Calculated properties

## hexagonal SrAlSbO [P6₃mc]
HSE results
calculated lowest direct bandgap: 2.56 eV
calculated band gap with SOC: 1.90 eV

## monoclinic Cu₂SiS₃ [C2]
HSE results
calculated lowest direct bandgap: 1.59 eV
volumetric mass density: 3.88 g/cm^3
decomposition energy (negative if stable): 37 meV atom⁻¹
experiment: Cu2SiS3 (Cc): band gap = 2.56 eV (powder); Cu2SiS3 (tetragonal): density = 3.63 g/cm³ (300 K, low-temperature allotrope)

## Ac2Si2S7 [P-1]
HSE results
calculated lowest direct bandgap: 3.62 eV
calculated band gap with SOC: 3.54 eV

## orthorhombic TiO₂ [Pmmm]
HSE results
calculated lowest direct bandgap: 2.46 eV
experiment: TiO2 (anatase, I41/amd): smallest direct gap = 3.5 eV

## La2Si2O7 [P21/m]
HSE results
calculated lowest direct bandgap: 6.69 eV

## Ca3SiO5 [P4/nmm]
HSE results
calculated lowest direct bandgap: 5.39 eV

## trigonal Nd₆Ge₂RuS₁₄ [P3]
HSE results
remark: 4f levels left out
calculated lowest direct bandgap: 2.13 eV
calculated band gap with SOC: 2.08 eV

## monoclinic Ti₂O₂(SO₄)(OH)₂·2H₂O [C2/c]
HSE results
calculated lowest direct bandgap: 5.14 eV

## 3R-ZrCl2 [R3m]
HSE06+D3 results
calculated lowest direct bandgap: 2.09 eV
calculated band gap with SOC: 1.35 eV
volumetric mass density: 4.41 g/cm^3
decomposition energy (negative if stable): -111 meV atom⁻¹

## tetragonal Sc₂Ti₂O₅Se₂ [I4/mmm]
HSE results
calculated lowest direct bandgap: 1.29 eV

## trigonal SrAg₂GeS₄ [P3₂21]
HSE06+D3 results
calculated lowest direct bandgap: 2.63 eV
calculated band gap with SOC: 2.43 eV
volumetric mass density: 4.63 g/cm^3
decomposition energy (negative if stable): 40 meV atom⁻¹
experiment: SrAg2GeS4 (tetragonal): band gap = 1.73 eV; SrAg2GeS4 (tetragonal, I-42m): density = 4.688 g/cm³ (calculated from X-ray cell)

## trigonal RbLaSi₂Te₂O₁₂ [P3̄]
HSE results
calculated lowest direct bandgap: 5.57 eV

## rhombohedral AgSbO₃ [R3̄c]
HSE results
calculated lowest direct bandgap: 1.17 eV
volumetric mass density: 7.79 g/cm^3
decomposition energy (negative if stable): 118 meV atom⁻¹
experiment: AgSbO3 (Fd-3m): band gap = 2.3 eV (powder, spectroscopic ellipsometry)

## tetragonal Rb₂Li₂Cu₂SeS₂ [I4̄m2]
HSE results
calculated lowest direct bandgap: 2.01 eV
calculated band gap with SOC: 1.96 eV

## orthorhombic Al₂O₂(CN₂) [Cmc2₁]
HSE results
calculated lowest direct bandgap: 5.12 eV

## tetragonal CsGaPo₂ [I4/mcm]
HSE results
calculated lowest direct bandgap: 1.80 eV
calculated band gap with SOC: 0.61 eV
volumetric mass density: 6.31 g/cm^3
decomposition energy (negative if stable): 37 meV atom⁻¹